First-principles data

CdSe (space group P4_2/mnm), under biaxial strain of +3% in the (100) plane by PET-OMat-S (machine-learned potential) -> volume per atom 31.9 Å3/atom; vs measured: unstrained CdSe (P63mc): volume 28.05 Å³/atom (diffraction)
HgAgCr4Se8 (space group F-43m) by optPBE-vdW -> volume per atom 22.8 Å3/atom
K2PbCl4 (space group C2/m) by GGA-PBEsol -> volume per atom 30.7 Å3/atom
CClN (space group I4mm), 1.5 GPa by HSE06+D3 -> volume per atom 20.8 Å3/atom; vs measured: CClN (Pmmn) at ambient pressure: volume 21.63 Å³/atom (diffraction)
IrGe (space group Pnma) by SevenNet-0 (machine-learned potential) -> volume per atom 15.9 Å3/atom; vs measured: volume 15.37 Å³/atom (diffraction)
IrGdC2 (space group Pnma) by PBE+U -> volume per atom 12.6 Å3/atom
Ir3Pt5Co2Si5 (space group R3m) by GGA-PBEsol -> volume per atom 15.2 Å3/atom
P (space group R-3m), 6 GPa by LDA -> volume per atom 16.6 Å3/atom; vs measured: P (Cmce) at ambient pressure: volume 19.03 Å³/atom (293 K, diffraction)
Ga2ZnIr2Co2Ni (space group P4mm) by r²SCAN -> volume per atom 12.5 Å3/atom
TlAg2 (space group Cmcm) by PET-OMAD-S (machine-learned potential) -> volume per atom 19.5 Å3/atom
La2FeCoO6 (space group R-3), -0.75% uniaxial strain along [0001] by GGA-PBEsol -> volume per atom 11.1 Å3/atom
As2S2Se (space group R-3m), under biaxial strain of +0.75% in the (0001) plane by rev-vdW-DF2 -> volume per atom 21.5 Å3/atom